Calculated properties

When V₂CO [R-3m] (-1.5% biaxial strain in the (0001) plane) is calculated with PBEsol, the lattice constant a is 2.881 Å, the lattice constant c is 14.77 Å, the density is 6.094 g/cm³, the mean distance to the nearest neighbour is 2.021 Å, the shortest distance from O to its first shell of neighbours is 2.182 Å and the longest distance from O to its first shell of neighbours is 2.182 Å. We ran PBE+D3(BJ) on LiPO₂H₂ [C2/m] and found that its lattice constant a is 9.440 Å, its lattice constant b is 5.250 Å, its lattice constant c is 6.189 Å, its density is 1.659 g/cm³, its mean distance to the nearest neighbour is 1.536 Å and its β of the conventional cell is 110.1 °. Experimentally, it has a = 9.356, b = 5.311, c = 6.543 Å (293 K, on the paper's own axes). When Y₂ScAlO₆ [P4/mmm] is calculated with PBE, the lattice constant a is 3.897 Å, the lattice constant c is 7.663 Å, the density is 4.932 g/cm³ and the mean distance to the nearest neighbour is 2.048 Å. When ilmenite-type MnGeO3 [R-3] (-3.6% uniaxial strain along [0001]) is calculated with r2SCAN, the lattice constant a is 5.060 Å, the lattice constant c is 13.85 Å, the density is 5.695 g/cm³, the mean distance to the nearest neighbour is 1.914 Å, the shortest distance from O to its first shell of neighbours is 1.875 Å and the longest distance from O to its first shell of neighbours is 2.071 Å. When unstrained MnGeO3 (R-3) is measured, a = 5.015, c = 14.324 Å (X-ray diffraction). When unstrained MnGeO3 (orthopyroxene (enstatite type), Pbca) is measured, the density is 4.777 g/cm³ (X-ray lattice constants). When FeGa2Te4 [P-42m] is calculated with PBEsol (remark: not the ground state), the lattice constant a is 5.851 Å, the lattice constant c is 5.954 Å, the density is 5.749 g/cm³, the mean distance to the nearest neighbour is 2.581 Å, the shortest distance from Fe to its first shell of neighbours is 2.556 Å and the longest distance from Fe to its first shell of neighbours is 2.556 Å. We ran PBE on Na4LiBr5 [I4/mmm] (-0.5% uniaxial strain along [001]) and found that its lattice constant a is 4.223 Å, its lattice constant c is 29.42 Å, its density is 3.155 g/cm³, its mean distance to the nearest neighbour is 2.891 Å, its shortest distance from Li to its first shell of neighbours is 2.785 Å and its longest distance from Li to its first shell of neighbours is 2.986 Å. When 8H-zinc sulfide is calculated with PBE, the lattice constant a is 3.846 Å, the lattice constant c is 25.15 Å, the density is 4.019 g/cm³, the mean distance to the nearest neighbour is 2.355 Å, the shortest distance from S to its first shell of neighbours is 2.355 Å and the longest distance from S to its first shell of neighbours is 2.360 Å. In experiments on it, a = 3.82, c = 24.96 Å (8H). In experiments on ZnS (wurtzite, P63mc), the density is 4 g/cm³ (specific gravity). When ordered In₀.₁₂₅Ga₀.₇₅Al₀.₁₂₅N [P-42m] is calculated with PBE, the lattice constant a is 4.595 Å, the lattice constant c is 9.172 Å, the density is 5.764 g/cm³ and the mean distance to the nearest neighbour is 1.964 Å. We ran PBEsol on Sc2AgCuCl8 [P-4] and found that its lattice constant a is 5.572 Å, its lattice constant c is 10.60 Å, its density is 2.751 g/cm³ and its mean distance to the nearest neighbour is 2.328 Å. We ran r2SCAN on TiNb4CN4 [C2/m] (+2% uniaxial strain along [100]) and found that its lattice constant a is 10.55 Å, its lattice constant b is 3.079 Å, its lattice constant c is 7.642 Å, its density is 7.560 g/cm³, its mean distance to the nearest neighbour is 2.158 Å and its shortest distance from N to its first shell of neighbours is 2.131 Å. When Li3Co3MnO8 [R-3m] is calculated with PBE+U, the lattice constant a is 5.661 Å and the lattice constant c is 14.47 Å. When ordered W₀.₅Mo₀.₅O₃ [Pm] (-1.5% biaxial strain in the (001) plane) is calculated with rVV10, the lattice constant a is 3.817 Å, the lattice constant b is 3.690 Å, the lattice constant c is 7.458 Å, the density is 6.099 g/cm³, the mean distance to the nearest neighbour is 1.788 Å and the shortest distance from O to its first shell of neighbours is 1.685 Å. We ran PBE on Cr₂HfSi₂ [Pbcm] and found that its lattice constant a is 7.614 Å, its lattice constant b is 7.337 Å and its lattice constant c is 4.996 Å. We ran PBEsol on ordered In₀.₅Ga₀.₅N [Pmc2₁] (+0.75% uniaxial strain along [010]) and found that its lattice constant a is 3.330 Å, its lattice constant b is 5.888 Å, its lattice constant c is 5.440 Å, its density is 6.618 g/cm³, its mean distance to the nearest neighbour is 2.001 Å and its shortest distance from N to its first shell of neighbours is 1.943 Å. When Ru₄Pt₂NiAl₇ [P4mm] (-1.2% uniaxial strain along [110]) is calculated with r2SCAN, the lattice constant a is 3.006 Å, the lattice constant c is 20.54 Å, the density is 9.328 g/cm³, the mean distance to the nearest neighbour is 2.534 Å, the shortest distance from Ru to its first shell of neighbours is 2.505 Å and the longest distance from Ru to its first shell of neighbours is 3.006 Å. When Si₃C₅ [P-43m] is calculated with PBE, the lattice constant a is 4.202 Å, the density is 3.230 g/cm³ and the mean distance to the nearest neighbour is 1.746 Å. When PbSn₄Se₅ [I4/mmm] (+2.4% biaxial strain in the (001) plane) is calculated with PBEsol, the lattice constant a is 4.328 Å, the lattice constant c is 29.79 Å, the density is 6.411 g/cm³, the mean distance to the nearest neighbour is 2.960 Å, the shortest distance from Sn to its first shell of neighbours is 2.938 Å and the longest distance from Sn to its first shell of neighbours is 3.060 Å. We ran PBE on CoAl₅ [P2/m] (+1% biaxial strain in the (001) plane) and found that its lattice constant a is 4.808 Å, its lattice constant b is 2.867 Å, its lattice constant c is 6.462 Å, its density is 3.615 g/cm³, its mean distance to the nearest neighbour is 2.607 Å and its shortest distance from Co to its first shell of neighbours is 2.554 Å. When Mg₅Cd₂O₇ [I4/mmm] is calculated with PBE, the lattice constant a is 3.158 Å, the lattice constant c is 31.03 Å, the density is 4.921 g/cm³, the mean distance to the nearest neighbour is 2.116 Å, the shortest distance from Cd to its first shell of neighbours is 2.233 Å and the longest distance from Cd to its first shell of neighbours is 2.354 Å. We ran PBE on CoPtPdNi [Cmmm] (+1% uniaxial strain along [001]) and found that its lattice constant a is 7.464 Å, its lattice constant b is 10.67 Å, its lattice constant c is 2.710 Å, its density is 12.90 g/cm³, its mean distance to the nearest neighbour is 2.566 Å and its shortest distance from Pd to its first shell of neighbours is 2.574 Å. When ordered Ge₀.₄Si₀.₆ [Cm] is calculated with PBE, the lattice constant a is 13.09 Å, the lattice constant b is 3.952 Å, the lattice constant c is 9.670 Å, the density is 3.503 g/cm³, the mean distance to the nearest neighbour is 2.393 Å and the β of the conventional cell is 119.5 °. We ran r2SCAN on Cu5NiSn2 [Amm2] (-3% biaxial strain in the (010) plane) and found that its lattice constant a is 4.148 Å, its lattice constant b is 5.632 Å, its lattice constant c is 9.284 Å, its density is 9.399 g/cm³, its mean distance to the nearest neighbour is 2.562 Å and its shortest distance from Cu to its first shell of neighbours is 2.532 Å. We ran PBEsol on Ca3NCl3 [Pm-3m] and found that its lattice constant a is 5.321 Å, its density is 2.651 g/cm³, its mean distance to the nearest neighbour is 2.661 Å, its shortest distance from Ca to its first shell of neighbours is 2.661 Å and its longest distance from Ca to its first shell of neighbours is 2.661 Å. When ordered InP₀.₅Sb₀.₅ [P3m1] is calculated with PBE, the lattice constant a is 4.440 Å, the lattice constant c is 7.331 Å, the density is 5.073 g/cm³, the mean distance to the nearest neighbour is 2.662 Å, the shortest distance from Sb to its first shell of neighbours is 2.795 Å and the longest distance from Sb to its first shell of neighbours is 2.871 Å.